Computed values

## ordered Sn0.5Ge0.5S0.5Se1.5 [P3m1, #156], biaxial ε_∥ = -1.6%, (0001) plane
r2SCAN+D3(BJ) results
calculated band gap: 0.27 eV

## Ru11Pt [Pmm2, #25], +1.5% uniaxial deformation along [100]
DFT (PBE) results
calculated band gap: 0.00 eV

## Cd2FeO6, atomically thin sheet
DFT (PBEsol) results
calculated band gap: 0.00 eV

## alpha-SnO [P4/nmm], started as Cmce (form 2)
rev-vdW-DF2 results
calculated band gap: 0.22 eV
expt.: band gap 0.7 eV (indirect, approximate)

## ordered Mg0.25Zn0.75O [Pmm2, #25], +1.6% uniaxial deformation along [100]
hybrid DFT (HSE06) results
calculated band gap: 2.86 eV
expt.: Mg0.25Zn0.75O (alloy, P63mc): band gap 3.83 eV (film, optical absorption)

## Ga4Al2P5As [Cm, #8], +2% biaxial strain in (001), no Poisson relaxation
DFT (r2SCAN) results
calculated band gap: 1.65 eV

## WS2 (tungsten disulphide) [P63/mmc, #194], biaxial ε_∥ = +1.5%, (0001) plane
PBE+D3(BJ) results
calculated band gap: 0.87 eV
expt.: unstrained WS2 (P63/mmc): band gap 1.38 eV

## CrNbF6 [I4/mmm, #139]
DFT (r2SCAN) results
calculated band gap: 0.75 eV

## GaVS4 [Cmcm, #63]
DFT (PBEsol) results
calculated band gap: 0.40 eV

## wurtzite magnesia [P63mc, #186]
GW (G0W0 from PBE) results
calculated band gap: 5.84 eV
expt.: MgO (rock-salt, Fm-3m): band gap 7.8 eV (approximate)

## Ti2CrN3 [Immm, #71], +1.5% [100]/[010] shear strain
DFT (PBE) results
calculated band gap: 0.00 eV

## ordered CdSe0.25Te0.75 [Pmm2, #25]
DFT (LDA) results
calculated band gap: 0.45 eV